Simulation summary

When HfPtSi4 in Amm2 (at 4 GPa) is calculated with r2SCAN+rVV10, the average DOS within approximately ±0.2 eV of the Fermi level is 0.405 states/eV per atom.
We ran PBEsol on In$_3$PAsSb in Imm2 (remark: without LO-TO splitting) and found that its ω$_{max}$(Γ) is 284 cm^-1.
We ran rigid-ion Morse (force field) on SnSi$_2$O$_6$ in C2 ((001) biaxial strain, ε = +0.8%) and found that its E$_{strain}$ is 0.329 meV/atom and its mean in-plane stress (negative in compression) is 0.452 GPa.
We ran rev-vdW-DF2 on Pb$_2$Si$_4$C$_3$Ge$_3$ in P3m1 (P = 1.5 GPa) and found that its cell volume per atom is 17.6 A^3/atom.
When ordered Mg$_{0.75}$Zn$_{0.25}$O in P3m1 is calculated with LDA, the computed electronic band gap is 2.18 eV.
When HfTiSi2 in Pmc21 is calculated with PET-OMat-S (machine-learned potential), the cell volume per atom is 16.1 A^3/atom.
When Ga$_2$AsBi in P$\bar{4}$m2 is calculated with rSCAN, the average DOS within approximately ±0.2 eV of the Fermi level is 0.384 states/eV per atom.
We ran PBE on Ga$_3$AsSb$_2$ in Imm2 ([100] axis strained uniaxially by -1.6%) and found that its lattice constant a is 4.223 angstrom, its length of lattice vector b is 12.86 angstrom, its c-axis length is 6.087 angstrom, its mass per unit volume is 5.300 g cm⁻³, its mean nearest-neighbor separation is 2.554 angstrom and its min. Ga–1NN distance is 2.494 angstrom.
We ran PBEsol on lanthanum stannate pyrochlore and found that its mass per unit volume is 6.803 g cm⁻³, its mean nearest-neighbor separation is 2.149 angstrom, its lattice constant a is 10.70 angstrom and its ⟨d⟩ from the Sn site to its 6 NNs is 2.086 angstrom. Experiment gives La2Sn2O7 (Fd-3m) a = 10.703 Å (pyrochlore, neutron powder diffraction).
When cubic germanium(II) telluride in Fm$\bar{3}$m is calculated with SCAN, the cell volume per atom is 25.9 A^3/atom. When GeTe (Fm-3m) is measured, the volume is 27.27 Å³/atom (diffraction).
We ran PBEsol on PtFe$_4$ in I4/mmm and found that its E$_f$ is -0.02 eV atom⁻¹.
When Cu$_3$Sn in Pm$\bar{3}$m is calculated with PBE, the average DOS within approximately ±0.2 eV of the Fermi level is 0.276 states/eV per atom and the average Fermi velocity is 10.97 10⁵ m/s.